Calculated properties

compound; space group; case; theory; remark; result; expt.
Bi2 Sb4 Te9; P3̄m1, #164; biaxially strained by -1.5% in the (0001) plane; LDA; -; theoretical minimum direct energy gap 0.265 eV; -
wurtzite CdTe; P63mc; -1% biaxial strain in the (0001) plane; PBEsol; -; V/N 33.8 A^3/atom; unstrained CdTe (F-43m): volume = 34.01 Å³/atom (diffraction)
InAl2As3; P3m1; -; PET-OMAD-S (machine-learned potential); -; "modulus of rigidity (Hill average) 30.58 GPa; VRH-averaged elastic modulus E 78.79 GPa; elastic constant C11 108.5 GPa; elastic constant C12 41.94 GPa; elastic constant C13 34.06 GPa; elastic constant C33 121.4 GPa"; -
C2 Ta1 V1; P6̄m2, #187; -; PBE; -; V/N 10.1 A^3/atom; -
TiNbRu2; Fm-3m; -; PBE; without LO-TO splitting; highest phonon wavenumber at q = 0 (without LO–TO splitting) 209 cm⁻¹; -
Ga2 Li2 Na1; I4/mmm, #139; -; PET-OMAD-S (machine-learned potential); -; V/N 20.6 A^3/atom; -
P1 Se1; P3̄m1, #164; +2.25% axial strain in the [112̄0] direction; LDA; -; "energy difference ΔE with respect to the unstrained lattice 3.433 meV/atom; stress along the uniaxial loading direction (positive for tension) 2.575 GPa"; -
Ge1 N4 Sn2; P2₁/m, #11; -; LDA; doubtful; harmonic mean of the directional hole effective masses 3.917 mₑ; -
O5 V1 W1; I4mm, #107; -; CHGNet 0.3.0 (machine-learned potential); -; V/N 17.4 A^3/atom; -
S8 V1 W3; Pmm2, #25; -; PBE+D3(BJ); -; formation energy from the elements -0.97 eV/atom; -
Fe3Co3Pb2C2; Pmmm; +1.5% biaxial strain in the (100) plane; SevenNet-0 (machine-learned potential); -; "energy difference ΔE with respect to the unstrained lattice 3.461 meV/atom; average in-plane normal stress (+ tensile, − compressive) 3.010 GPa"; -
In3 Ru1; P4₂/mnm, #136; +3.6% biaxial strain in (001), no Poisson relaxation; PBE; -; theoretical bandgap energy 0.26 eV; -
HfN (hafnium(III) nitride); P6₃/mmc, #194; +1.2% axial strain in the [0001] direction; PBE; without LO-TO splitting; highest phonon wavenumber at q = 0 (without LO–TO splitting) 622 cm⁻¹; -
fluorite-type CoSi2; Fm-3m; -0.75% biaxial strain in the (001) plane; PBEsol; -; theoretical bandgap energy 0.00 eV; -
S2 Se1 Zn3; P3m1, #156; -; PBE+D3(BJ); -; theoretical minimum direct energy gap 1.517 eV; -
NaBiTi₂O₆ (BNT); P4/mmm, #123; -; WC; -; effective mass of electrons 0.66 mₑ; -